First-principles data

PET-OMAD-S (machine-learned potential) gives TlSnSbBr6 (space group P312, no. 149) (under biaxial strain of -3.6% in the (0001) plane) a strain-induced change in total energy of 6.158 meV/atom and an average of the two in-plane principal stresses (tension taken as positive) of -0.705 GPa. HLE16 predicts that SrHgGeSe4 (space group Ama2, no. 40) (pressure: 3 GPa) has a harmonic mean of the directional hole effective masses of 0.774 mₑ. PBEsol predicts that Yb6TaO12 (space group R-3, no. 148) has a ρ of 9.822 g/cm3, an average nearest-neighbor distance ⟨dNN⟩ of 2.093 Å, a lattice constant a of 9.554 Å, a c of 9.055 Å and a ⟨dNN⟩ (Yb site, 6-fold coordination) of 2.226 Å. PET-OMat-S+D3(BJ) (machine-learned potential) gives Ca4BiTe2Br (space group Cccm, no. 66) a transverse elastic wave velocity in the polycrystal of 2.227 km s⁻¹ and a ΘD (elastic) of 234.0 K. PET-MAD-S 1.6 (machine-learned potential) gives IrCuHgGa (space group I-4m2) (remark: doubtful: it relaxed to a cell whose proportions differ from the given one's by over 8%) a ΔEf of 0.1 eV per atom. PBEsol gives Nb4Mo3Ir2 (space group P-3m1, no. 164) a mean atomic volume of 16 Å3/atom. MACE-MPA-0 (machine-learned potential) gives Ag2CuSbTe4 (space group I-42m, no. 121) (remark: without LO-TO splitting) a maximum zone-center phonon frequency (no LO-TO splitting) of 150 cm^-1. PET-OMat-S (machine-learned potential) gives MnVPt6Ni (space group Fmm2, no. 42) a ΔEf of -0.4 eV per atom. HSE06 gives Cd4MnPd5 (space group P4/mmm) (spins alternating (001) planes) a DOS within ~0.4 eV of EF of 0.287 states/eV per atom and a maximum atom-resolved spin moment of 4.465 Bohr magnetons. HSE06 predicts that MgY5Mn3Ni3 (space group Imm2) (on the lattice of MgSc5Mn3Ni3) has a computed band-gap energy of 0.0 eV. mBJ predicts that Sr2LaTaO6 (space group R-3, no. 148) (remark: doubtful) has a harmonic mean of the directional hole effective masses of 3.193 mₑ. PET-OMat-S (machine-learned potential) predicts that Ni5Bi3In4 (space group P3m1, no. 156) has a ΔEf of 0.1 eV per atom. HSE06+D3 gives C5H14ClN3 (space group P21/c, no. 14) (pressure: 4 GPa) a computed band-gap energy of 5.8 eV. HSE06 gives SnAsSe2 (space group P21/m, no. 11) (remark: doubtful: it includes the strain energy of another functional's geometry) a ΔEf of -0.1 eV per atom. rev-vdW-DF2 predicts that orthorhombic I (remark: doubtful) has a harmonic mean of the directional hole effective masses of 0.228 mₑ. PBEsol predicts that LaIr2Ga2 (space group P4/nmm, no. 129) has an elastic stiffness c33 of 209.7 GPa, an elastic stiffness c44 of 37.15 GPa, a Voigt-Reuss-Hill Poisson ratio ν_VRH of 0.374, a polycrystalline P-wave velocity of 4.123 km s⁻¹, a transverse elastic wave velocity in the polycrystal of 1.851 km s⁻¹ and a ΘD (elastic) of 234.8 K. PET-OMat-S (machine-learned potential) gives W2MoCo3 (space group Pmm2) (+1.2% biaxial strain in the (010) plane) a strain-induced change in total energy of 2.208 meV/atom and an average of the two in-plane principal stresses (tension taken as positive) of 1.967 GPa. LDA gives 4H-SiC ([1-100]–[0001] shear strain: +3.6%) a CBM effective mass of 0.35 mₑ. In the lab, unstrained SiC (4H, P63mc) shows an electron mass of 0.36 m_e (300 K). r2SCAN predicts that RuFeCu4 (space group Pmmm) (remark: doubtful: it includes the strain energy of another functional's geometry) has a ΔEf of 0.2 eV per atom. r2SCAN gives Fe12NiPd3 (space group Pm-3m, no. 221) (constrained to the Fe12Co3Ni lattice) a DOS within ~0.4 eV of EF of 0.714 states/eV per atom, a spin polarisation near the Fermi level of -65.47 % and a maximum atom-resolved spin moment of 3.048 Bohr magnetons. PBEsol gives Fe6ZnGe (space group P4/mmm, no. 123) a net magnetization of 1.7 Bohr magnetons per atom. TASK gives MgZnSiAl2 (space group I4mm, no. 107) (uniaxially strained by +3% along [110]) a computed band-gap energy of 0.0 eV. r2SCAN predicts that La4Ag3Li (space group Pmm2) has a computed band-gap energy of 0.0 eV. r2SCAN+D3(BJ)-ATM predicts that C12H16CdN2O8 (space group C2/m) (at 3 GPa) has a mean atomic volume of 8 Å3/atom. As measured, C12H16CdN2O8 (C2/m) at ambient pressure has a volume of 9.86 Å³/atom (293 K, diffraction). PBEsol gives Ga2InPAs2 (space group P3m1, no. 156) (remark: doubtful: the gap is so narrow that the bands may be crossed or inverted) a computed direct band gap of 0.102 eV. optB88-vdW gives VZrCN (space group P4mm, no. 99) (constrained to the TiZrCN lattice) a DOS within ~0.2 eV of EF of 0.575 states/eV per atom. SOGGA11 gives Ti8Co (space group I4/mmm, no. 139) (pressure: 12 GPa) a DOS within ~0.2 eV of EF of 1.714 states/eV per atom. PBEsol predicts that ordered NaTa0.5Nb0.5O3 (space group Imm2, no. 44) (remark: doubtful) has a harmonic mean of the directional hole effective masses of 1.635 mₑ. rVV10 gives HfMoSe4 (space group Cm, no. 8) a ΔEf of -0.8 eV per atom. non-SCC DFTB (tight binding) predicts that keatite (SiO2) (uniaxially strained by +1.5% along [001]) has a strain-induced change in total energy of 0.127 meV/atom and an axial stress under uniaxial loading (tensile positive) of 0.222 GPa. PBEsol gives CuBS2 (space group P21) (-0.75% uniaxial strain along [001]) a CBM effective mass of 0.71 mₑ. r2SCAN+rVV10 gives La3Se4 (space group R-3m, no. 166) a K0 of 33 GPa.